IrInGa₂ in Cmcm, #63 / DFT (r2SCAN) / density of states at the Fermi level with spin-orbit coupling 0.29 per eV per atom
AgAuBi₆ in R3̄, #148 / r2SCAN+rVV10 / plasma frequency 5.36 eV / √⟨v_F²⟩ 7.98 ×10⁵ m/s / ρ_0 × λ 14.9 ×10⁻¹⁶ Ω m² / minimum plasma energy ħω_p 5.34 eV / maximum plasma frequency 5.38 eV / ρ_0λ along the best axis 14.8 ×10⁻¹⁶ Ω m²
La₂CoSnO₆ in P2₁/c, #14 / r2SCAN+U shifted to the HSE06 gap / threshold energy for direct absorption of 1 per micrometer 4.75 eV / calculated offset of the absorption onset above the band gap 0.44 eV / threshold energy for direct absorption of 10 per micrometer 5.55 eV / direct absorption coefficient at 589 nm 0.00 per μm / ideal PCE at 0.5 μm absorber thickness (direct transitions only) 0.0 %
Ba₄Au₂O in P2₁/m, #11 / DFT (r2SCAN) (remark: elastically unstable) / elastic tensor component C11 39.0 GPa / elastic tensor component C12 13.3 GPa / elastic tensor component C13 19.6 GPa / elastic tensor component C22 19.9 GPa / elastic tensor component C23 13.3 GPa / elastic tensor component C33 43.7 GPa
Rh₂PtAl in Cmmm, #65 / DFT (r2SCAN) / absorptive part of the interband relative permittivity at 3 eV 12 / absorptive part of the interband relative permittivity at 5 eV 5.5
YBiTeO₆ in P3̄1c, #163 / DFT (r2SCAN) / avg. Bader charge (Y) 2.27 e / avg. Bader charge (Bi) 2.08 e / avg. Bader charge (Te) 3.41 e / avg. Bader charge (O) -1.29 e
Sc2Pt4InSi in Amm2 / DFT (r2SCAN) / real dielectric function ε_1(633 nm) 5.1 / imaginary permittivity ε″ at 633 nm 18
RbLiPb2Cl6 in R3 / hybrid DFT (HSE06) / calculated energy gap 4.18 eV
Sr3Ag2Ge4 in C2/m / DFT (r2SCAN) / interband ε_2 averaged over 800–2500 nm 15
AgS₂O₆Cl₂ in P1̄, #2 / r2SCAN+rVV10 / effective mass of electrons along the crystallographic a axis 3.2 m₀
TaWZn₄ in F4̄3m, #216 / DFT (r2SCAN) / avg. Bader vol. (Ta) 15.6 Å^3 / avg. Bader vol. (W) 19.0 Å^3 / avg. Bader vol. (Zn) 12.4 Å^3
Rb2CrH5 in P4/mmm / DFT (r2SCAN) / formation energy from the elements -0.24 eV/atom
LiY2Ti2O5S2 in Immm / DFT (r2SCAN) / σ_abs/V for a small spherical nanoparticle in water at λ = 400–700 nm 1.2 μm²/μm³ / σ_abs/V for a small spherical nanoparticle in water at λ = 700–1350 nm 7.8 μm²/μm³
Sc₂Rh₃Al in Cmmm, #65 / DFT (r2SCAN) / avg. Bader vol. (Sc) 9.6 Å^3 / avg. Bader vol. (Rh) 21.9 Å^3 / avg. Bader vol. (Al) 7.2 Å^3
Ba₂GaAsTe₅ in Pnma, #62 / r2SCAN+rVV10 / electron effective mass m* 0.38 m₀
KTlCuBr₆ in P1, #1 / r2SCAN+rVV10 shifted to the HSE06 gap / refractive index at 589 nm at 40° to the c axis 1.96 / refractive index at 589 nm at 50° to the c axis 2.19 / n(589 nm) at 33° from the b axis 2.31
ScRuP in P-62m / DFT (r2SCAN) / unscreened plasma energy of the conduction electrons 4.10 eV / minimum unscreened plasma energy over polarizations 1.52 eV / first (lowest) plasmon energy 20.38 eV / interband threshold energy E_ib 0.38 eV / total solar absorptance of an opaque surface 48 % / visible light transmission (VLT) through a 10 nm film 23 %
Ba₈Bi₅S in I4̄, #82 / r2SCAN+rVV10 / Fermi-level DOS projected onto Ba 5d orbitals (per eV per Ba atom) 0.25 / Fermi-level DOS projected onto Bi 6s orbitals (per eV per Bi atom) 0.005 / Fermi-level DOS projected onto Bi 6p orbitals (per eV per Bi atom) 1.25 / Fermi-level DOS projected onto S 3p orbitals (per eV per S atom) 0.045
Sc₆VBi₂ in P6̄2m, #189 / DFT (r2SCAN) / site-projected magnetic moment of V -2.12 Bohr magnetons
Ba₃Pa₂PuAs₆ in C2/m, #12 / r2SCAN+rVV10 / magnetization 0.18 T / P(E_F) 64 %
ScHf₅N₅ in C2/m, #12 / DFT (r2SCAN) / B_0 240 GPa
lutetium oxyiodide in P4/nmm, #129 / r2SCAN+rVV10 / atomic volume 22.5 A^3/atom [experiment: volume = 22.80 Å³/atom (293 K, diffraction)]
La₈Co₃Ni₂ in C2/m, #12 / DFT (r2SCAN) / ρλ figure of merit along the worst transport axis 33.5 ×10⁻¹⁶ Ω m²
C₁₃H₇CdNO₅ in P1̄, #2 / r2SCAN+rVV10 / ∂E_g/∂p -40.0 meV/GPa / calculated dE_g/d ln V 0.55 eV / calculated hydrostatic deformation potential of the lowest direct gap (dE/d ln V) 0.14 eV / bulk modulus 13.7 GPa
Hf₃Mn₂Zn in P4/mmm, #123 / DFT (r2SCAN) / atomic volume 17.6 A^3/atom
Ag(C8H6ON4S)(PF6) in Cm / r2SCAN+rVV10 / minimum carbon–hydrogen bond distance d_min 1.08 Å / minimum carbon–nitrogen bond distance d_min 1.32 Å / minimum oxygen–sulfur bond distance d_min 1.50 Å / minimum phosphorus–fluorine bond distance d_min 1.61 Å / minimum silver–nitrogen bond distance d_min 2.34 Å
Rb₃CrH₆ in Fm3̄m, #225 / DFT (r2SCAN) / avg. Bader charge (Rb) 0.80 e / avg. Bader charge (Cr) 1.26 e / avg. Bader charge (H) -0.61 e
SrIn₄Ge₂ in Cmmm, #65 / DFT (r2SCAN) / σ_abs/V for a small spherical nanoparticle in water at λ = 400–700 nm 11 μm²/μm³ / σ_abs/V for a small spherical nanoparticle in water at λ = 700–1350 nm 3.1 μm²/μm³
PtZnAl₄ in I4₁/amd, #141 / DFT (r2SCAN) / Fermi-level DOS projected onto Pt 5d orbitals (per eV per Pt atom) 0.12 / Fermi-level DOS projected onto Zn 3d orbitals (per eV per Zn atom) 0.012 / Fermi-level DOS projected onto Al 3p orbitals (per eV per Al atom) 0.33
Y3AgAu in Cmcm / DFT (r2SCAN) / calculated band gap with SOC 0.00 eV
Sc₄AsSe₃ in Cmmm, #65 / DFT (r2SCAN) / absorptive part of the interband relative permittivity at 0.5 eV 48 / absorptive part of the interband relative permittivity at 0.75 eV 16 / absorptive part of the interband relative permittivity at 1 eV 6.0 / absorptive part of the interband relative permittivity at 1.25 eV 3.8 / absorptive part of the interband relative permittivity at 1.5 eV 2.8 / absorptive part of the interband relative permittivity at 2 eV 2.3
PrAsTe in Pnma, #62 / r2SCAN+rVV10 (remark: 4f levels left out) / convex hull distance ΔE_hull 0.0 meV/atom / crystal density 6.89 g cm⁻³ / ΔE_f with SOC -1.435 eV/atom